Calculated properties

Q: What does DFT (PBE) give for C11b WSi2(100) surface (8.1 Å film)?
A: The mean NN distance is 2.563 Å, the slab thickness d between the centres of the outermost atoms is 6.397 Å and the minimum nearest-neighbour distance is 2.525 Å.

Q: What does DFT (PBE) give for Pd3PtGeSi3 in Pm?
A: The average volume per atom is 15.5 Å3/atom.

Task: estimate the DFT (PBEsol) result for a two-dimensional structure of FeCrO4.
Answer: WF 7.04 eV

Q: What does LDA (VWN) give for the (001) surface of MnS in Fm-3m (12.4 Å film) (remark: not the ground state)?
A: The average DOS within approximately ±0.2 eV of the Fermi level is 0.666 states/eV per atom, the spin polarization ratio near the Fermi energy is -31.43 % and the max. atomic spin moment ms is 3.833 μ_B.

Task: estimate the DFT (PBEsol) result for a neutral arsenic-on-aluminum antisite defect (AsAl) (site 1 of 4) in Ga3Al4PAs6 in Cm (42-atom cell) (remark: doubtful).
Answer: total magnetic moment per cell 0.102 μ_B and max. atomic spin moment ms 0.010 μ_B

Task: estimate the DFT (PBEsol) result for substitutional phosphorus on the arsenic site (PAs) in Rh2As in Fm-3m (1 in 8).
Answer: substitution energy E_sub -1.04 eV

Task: estimate the rev-vdW-DF2 result for LaIrGe3(100) surface in I4mm (11.2 Å film) (remark: doubtful: it includes the strain energy of another functional's geometry).
Answer: surface formation energy 1.10 J m-2

Q: What does SevenNet-l3i5 (machine-learned potential) give for Ta2Nb4C3 in P-3m1?
A: The E_form is -0.55 eV per atom.

Task: estimate the Stillinger-Weber (force field) result for ordered CdS0.8Te0.2 in R3m.
Answer: bulk modulus B0 58 GPa

Q: What does DFT (LDA) give for the neutral tantalum self-interstitial (Ta(i)) in TaNbO5 in Pm (28-atom cell)?
A: The maximum change in position of a host atom is 0.878 Å.

Task: estimate the DFT (PBE) result for Zr2N2S in P63/mmc.
Answer: theoretical widest gap in the density of states around EF 0.612 eV and theoretical HOMO-LUMO gap 0.612 eV
As measured, Zr2N2S (P63/mmc) has an optical gap of 2.9 eV (film, nanostructure, 99 nm, ellipsometry).

Task: estimate the PBE+D3(BJ) result for substitutional antimony on the selenium site (SbSe) in ordered MoS1.5Se0.5 in Pmm2 (1 in 4) (remark: doubtful: the moment doesn't fit the electron count, so bands are partly filled on this k-mesh).
Answer: theoretical widest gap in the density of states around EF 0.639 eV and theoretical HOMO-LUMO gap 0.000 eV
Measurements on MoS1.5Se0.5 (alloy, P63/mmc) find an optical gap of 1.79 eV (1 layer, photoluminescence).

Q: What does PET-OMAD-S (machine-learned potential) give for the (11-20) surface of Hg4CdSeTe4 in R3m (9.1 Å film)?
A: The surface formation energy is 0.16 J m-2.

Task: estimate the DFT (LDA) result for the (10-10) surface of Cu2InAlO4 in P-3m1 (5.3 Å film) (remark: doubtful: it includes the strain energy of another functional's geometry).
Answer: surface formation energy 0.83 J m-2

Task: estimate the DFT (PBE) result for SnPbSi2Ge4 in Cm.
Answer: polycrystalline shear wave velocity 2.530 km/s and Debye temperature (elastic) 280.8 K

Q: What does hybrid DFT (HSE06) give for NaYbS2(11-20) surface in R-3m (5.8 Å film) (remark: 4f levels left out)?
A: The theoretical minimum direct energy gap is 2.808 eV.

Task: estimate the rev-vdW-DF2 result for a sheet of WMoS3Se in Cm (2 layers).
Answer: theoretical minimum direct energy gap 1.210 eV

Q: What does DFT (PBE) give for Ba6Sr6Pb4SO3 in Fmm2?
A: The average distance d_avg from S to the 6 nearest atoms is 2.927 Å.

Q: What does DFT (PBE) give for substitutional magnesium on the manganese site (MgMn) (site 2 of 2) in Li2Mn3NbO8 in C2/m (1 in 6)?
A: The lattice parameter b is 6.090 Å, the ⟨d⟩ from the doped site to its 6 NNs is 2.105 Å and the volume change per atom is -0.991 %.

Q: What does DFT (PBE) give for a (100) thin film of InBi (about 12 Å thick, with P for the outermost Bi)?
A: The WF is 4.25 eV.

Q: What does hybrid DFT (HSE06) give for a neutral Sb-on-Bi antisite in a sheet of BiSbSeTe2 (35-atom cell)?
A: The theoretical widest gap in the density of states around EF is 1.124 eV and the theoretical HOMO-LUMO gap is 1.124 eV.

Task: estimate the SCAN result for body-centered cubic W(110) surface (11.2 Å film) (remark: doubtful: it includes the strain energy of another functional's geometry).
Answer: surface formation energy 3.60 J m-2
When W (Im-3m) is measured, the mean surface energy is 2.8 J/m² (crystal-vapor).

Q: What does PBE0 give for ordered Sn0.5Si0.5O2 in Cmmm?
A: The theoretical widest gap in the density of states around EF is 4.902 eV and the theoretical HOMO-LUMO gap is 4.902 eV.

Q: What does DFT (r2SCAN) give for ordered Sn0.125Si0.875 in C2/m?
A: The E_form is 0.08 eV per atom.

Q: What does DFT (r2SCAN) give for Ta2NbSi6(001) surface in C222 (13.1 Å film)?
A: The surface formation energy is 2.55 J m-2.

Task: estimate the MACE-MPA-0 (machine-learned potential) result for CaNi2Si2 in I4/mmm.
Answer: E_form -0.64 eV per atom

Task: estimate the rev-vdW-DF2 result for a two-dimensional structure of ScVAs2Br2 in Pm (2 layers).
Answer: theoretical minimum direct energy gap 0.549 eV

Q: What does PBE+D3(BJ) give for CuO(101) surface in P42/mmc (10.1 Å film) (remark: doubtful: it includes the strain energy of another functional's geometry)?
A: The surface formation energy is 0.97 J m-2.

Q: What does AM05 give for neutral hydrogen in an interstitial position (H(i)) in ZrNb3C2N2 in P3m1 (32-atom cell)?
A: The average DOS within approximately ±0.4 eV of the Fermi level is 0.360 states/eV per atom.

Task: estimate the RPBE result for a two-dimensional structure of WSSe (remark: doubtful).
Answer: EA 3.13 eV

Q: What does DFT (r2SCAN) give for Bi substituting for Nb in Nb2CN in R-3m (1 in 14)?
A: The average DOS within approximately ±0.4 eV of the Fermi level is 0.298 states/eV per atom.

Task: estimate the DFT (PBE) result for a (100) film of NbV (about 8 Å thick, with Cr for the outermost V) (remark: doubtful).
Answer: WF 3.64 eV